DFT results

DFT (PBE) gives tetragonal Pb₂SnTiO₆ (space group P4mm, no. 99) (remark: doubtful: the cell is unstable against strain in DFT) an elastic constant C44 of 22.87 GPa, a Poisson's ratio (Hill average) of 0.324, a longitudinal speed of sound in a polycrystal of 4.178 km/s, a transverse speed of sound in a polycrystal of 2.131 km/s and an elastic Debye temperature of 296.1 K.

PET-OMat-S (machine-learned potential) predicts that NiCuIn4 (space group I422) has an elastic constant C44 of 12.10 GPa, a Poisson's ratio (Hill average) of 0.403, a longitudinal speed of sound in a polycrystal of 3.291 km/s, a transverse speed of sound in a polycrystal of 1.330 km/s and an elastic Debye temperature of 167.1 K.

SevenNet-l3i5 (machine-learned potential) gives tetragonal TlBiSSe (space group P4/mmm, no. 123) an elastic constant C44 of 10.82 GPa, a Poisson's ratio (Hill average) of 0.362, a longitudinal speed of sound in a polycrystal of 3.000 km/s, a transverse speed of sound in a polycrystal of 1.393 km/s and an elastic Debye temperature of 154.6 K.

r2SCAN meta-GGA predicts that K (space group Im-3m) has an elastic constant C44 of 2.68 GPa and a Poisson's ratio (Hill average) of 0.335. In experiments on K (Im-3m), the C44 is 1.88 GPa (cubic, single crystal, 295 K) and the Poisson's ratio is 0.35 (bcc, polycrystal, derived from measured elastic moduli).

DFT (PBE) predicts that cubic zirconium nitride has an elastic constant C44 of 119.6 GPa, a Poisson's ratio (Hill average) of 0.251, a longitudinal speed of sound in a polycrystal of 7.937 km/s, a transverse speed of sound in a polycrystal of 4.576 km/s and an elastic Debye temperature of 656.0 K. In experiments on it, the C44 is 138 GPa (295 K, neutron scattering), the Poisson's ratio is 0.25 and the Debye temperature is 515 K (B1, calorimetric, computed per mole of metal atoms only, low-temperature specific heat).

PET-OMat-S (machine-learned potential) gives tetragonal Hf₃WO₈ (space group P4̄m2, no. 115) an elastic constant C44 of 54.49 GPa, a Poisson's ratio (Hill average) of 0.280, a longitudinal speed of sound in a polycrystal of 5.443 km/s, a transverse speed of sound in a polycrystal of 3.007 km/s and an elastic Debye temperature of 448.5 K.

PET-OMat-S (machine-learned potential) gives trigonal cesium bismuth molybdate (space group P3̄m1, no. 164) an elastic constant C44 of 9.93 GPa, a Poisson's ratio (Hill average) of 0.284, a longitudinal speed of sound in a polycrystal of 2.968 km/s, a transverse speed of sound in a polycrystal of 1.630 km/s and an elastic Debye temperature of 189.7 K.

DFT (PBE) predicts that rock-salt HfN (space group Fm-3m) has an elastic constant C44 of 110.7 GPa, a Poisson's ratio (Hill average) of 0.264, a longitudinal speed of sound in a polycrystal of 5.860 km/s, a transverse speed of sound in a polycrystal of 3.319 km/s and an elastic Debye temperature of 486.7 K. Experiment gives HfN (Fm-3m) a C44 of 150 GPa (295 K, neutron scattering), a Poisson's ratio of 0.25 (cubic) and a Debye temperature of 291 K (NaCl type, 298 K, diffraction, X-ray Debye-Waller factors).

PET-OMat-S (machine-learned potential) gives Mg2Cd3S4Te (space group I-4m2) an elastic constant C44 of 19.93 GPa, a Poisson's ratio (Hill average) of 0.351, a longitudinal speed of sound in a polycrystal of 4.202 km/s, a transverse speed of sound in a polycrystal of 2.013 km/s and an elastic Debye temperature of 225.6 K.

Stillinger-Weber (force field) predicts that trigonal Cd₆S₂Se₃Te (space group P3m1, no. 156) has an elastic constant C44 of 28.77 GPa, a Poisson's ratio (Hill average) of 0.259, a longitudinal speed of sound in a polycrystal of 4.125 km/s, a transverse speed of sound in a polycrystal of 2.354 km/s and an elastic Debye temperature of 257.6 K.

r2SCAN meta-GGA predicts that LaIn2Sn (space group P4/mmm) (on the lattice of LaSnPb2) has an elastic constant C44 of 23.59 GPa, a Poisson's ratio (Hill average) of 0.295, a longitudinal speed of sound in a polycrystal of 3.045 km/s, a transverse speed of sound in a polycrystal of 1.643 km/s and an elastic Debye temperature of 177.0 K.

PET-OMat-S (machine-learned potential) predicts that Co2Ni2Pd (space group R-3m) has an elastic constant C44 of 76.13 GPa, a Poisson's ratio (Hill average) of 0.285, a longitudinal speed of sound in a polycrystal of 5.553 km/s, a transverse speed of sound in a polycrystal of 3.046 km/s and an elastic Debye temperature of 443.0 K.